First-principles data

Compound & Space group & Case & Method & Remark & Result & observed \\
\hline
La2Ni3IrGe4 & P4mm & neutral La vacancy, La-rich & r²SCAN & - & energy of formation 4.64 eV & - \\
Ag$_2$CdSnTe$_4$ & I-42m, tetragonal & - & r2SCAN+rVV10 & - & density 5.97 g/cm3; formation energy with respect to competing phases 26 meV atom⁻¹; atomisation energy per atom 2.87 eV/atom & - \\
Hf$_5$Zr$_5$Ga$_6$ & Amm2, orthorhombic & (231)-oriented surface & r²SCAN & - & surface energy per unit area 1.87 J/m² & - \\
AgCuAl2S4 & I-42m & - & HSE & - & cell volume per atom 19.9 Å³ per atom & - \\
Pt$_5$Cu$_3$ & R-3m, rhombohedral & - & r²SCAN & - & density 17.21 g/cm3; formation energy with respect to competing phases 2 meV atom⁻¹; atomisation energy per atom 5.16 eV/atom; total DOS at the Fermi energy 0.51 per eV per atom & - \\
BaRh$_2$Si$_9$ & C2/c, monoclinic & - & r²SCAN & - & formation energy per atom -0.39 eV/atom & - \\
LaSi$_3$N$_5$ & P2$_1$2$_1$2$_1$, orthorhombic & - & r²SCAN & - & density 4.56 g/cm3; formation energy with respect to competing phases -12 meV atom⁻¹; atomisation energy per atom 6.13 eV/atom & - \\
Sc$_2$Ta$_3$Ge$_4$ & P2$_1$/c, monoclinic & (100)-oriented surface & r²SCAN & on (100), O next to Sc and Ta, H to Ge and Ta & activation barrier E$_a$ for H$_2$O(ads) dissociation calculated with the r2SCAN functional 0.29 eV; r²SCAN transition state energy for dissociative chemisorption of H$_2$O -0.762 eV & - \\
Zr$_2$Co$_2$Zn & P4/mbm, tetragonal & (201)-oriented surface & r²SCAN & - & surface energy per unit area 1.80 J/m² & - \\
CaNi2Zn3 & P6/mmm & - & r2SCAN+rVV10 & - & bulk elastic modulus 102 GPa & - \\
CeAgCd & P6$_3$/mmc, hexagonal & - & r²SCAN & - & maximum local magnetic moment 1.12 Bohr magnetons; μ_0M_s 0.00 T; abs(P(E$_F$)) 0.00 %; magnetic energy difference ΔE = E$_{other}$ − E$_{FM}$ (lowest-energy other order) -4 meV per magnetic atom & - \\
Hf$_3$Te$_4$ & C2/m, monoclinic & - & r²SCAN & - & shear modulus μ 38 GPa; Young's modulus 96 GPa & - \\
Al$_{15}$Si$_8$SbSe$_8$ & C2, monoclinic & temperature: 300, carriers: holes, doping: 19 & r²SCAN & - & effective polar-optical-phonon (POP) energy 32 meV; AMSET input longitudinal modulus 105 GPa & - \\
Ta$_3$Al$_2$C & P4$_1$32, cubic & (110)-oriented surface & the study of a molecule's splitting in DFT (r2SCAN, on a path from the gas that only a learned potential relaxed) & on (110) & energy barrier for dissociating gaseous H$_2$ on the surface (r²SCAN) 0 eV & - \\
Cu$_2$Mo$_3$Se$_4$ & P-1, triclinic & (010)-oriented surface & r²SCAN & - & vacuum work function 5.09 eV & - \\
Ho$_2$CdGe$_2$ & P4/mbm, tetragonal & (201)-oriented surface & r²SCAN & - & vacuum work function 3.84 eV & - \\
alpha-SrAl$_2$O$_4$ & - & - & HSE & - & calculated direct gap E$_g$^dir 6.04 eV; calculated SOC-corrected band gap 5.95 eV & band gap = 6.5 eV \\
YbMn2Sb2 & P-3m1 & (20-21) surface & r²SCAN & - & surface energy per unit area 0.70 J/m² & - \\
NiV$_2$O$_6$ & P-1, triclinic & - & a learned potential, on slabs that it relaxed and DFT didn't & - & weighted surface energy ⟨γ⟩ from the Wulff construction (slabs optimised with an ML potential, not with DFT) 0.84 J/m²; surface area share of the dominant form in the equilibrium morphology (slabs relaxed by ML potential, not DFT) 20 %; flatness of the equilibrium crystal shape from slabs relaxed with a machine-learning potential rather than DFT 1.35; elongation of the Wulff construction from slabs optimized with a machine learning interatomic potential but not with DFT 1.06; Wulff shape sphericity (MLIP-relaxed slabs, no DFT relaxation) 0.93 & - \\
NiAs-type AlP & P6$_3$/mmc, hexagonal & - & r²SCAN & - & bulk elastic modulus 114 GPa & AlP (F-43m): bulk modulus = 95 GPa \\
ZnFeRhO4 & Imma & - & HSE & - & calculated E$_g$ 2.31 eV & - \\
Tb2Tl & Pmmn & - & r²SCAN & - & bulk elastic modulus 58 GPa & - \\
Ca$_{24}$Co$_5$CrO$_{36}$ & P-3, trigonal & - & r2SCAN+U & - & density 3.92 g/cm3; formation energy with respect to competing phases 43 meV atom⁻¹ & - \\
UNiGa$_5$ & P4/mmm, tetragonal & - & r²SCAN & - & shear modulus μ 66 GPa; Young's modulus 162 GPa & - \\
fluorite-type PtSn$_2$ & - & (110)-oriented surface & r²SCAN & - & surface energy per unit area 0.65 J/m² & - \\
TbCuW$_2$O$_8$ & P-1, triclinic & - & r²SCAN & - & formation energy per atom -2.47 eV/atom & - \\
V8NH2 & C2/m & (111) surface & r²SCAN & - & surface energy per unit area 2.75 J/m² & - \\
Sc$_2$GeTe$_4$ & C2/m, monoclinic & - & vdW-DF-cx & - & net spin moment 0.00 μB per atom & - \\
Cu$_2$Al$_2$Te$_3$S & C2, monoclinic & - & r²SCAN & - & net spin moment 0.00 μB per atom & - \\
Ti$_2$NbGe$_2$ & P4/mbm, tetragonal & F interstitial defect & r²SCAN & - & binding energy for single-F insertion 2.45 eV; change in cell volume induced by one extra fluorine atom 9.9 Å^3; net cell magnetic moment change ΔM for one added F atom 0.00 Bohr magnetons & - \\
YAP (YAlO$_3$) & - & (120)-oriented surface & r²SCAN & - & surface energy per unit area 1.82 J/m² & - \\
Sc3CoRu2 & Cmmm & - & r²SCAN & - & cell volume per atom 16.1 Å³ per atom & - \\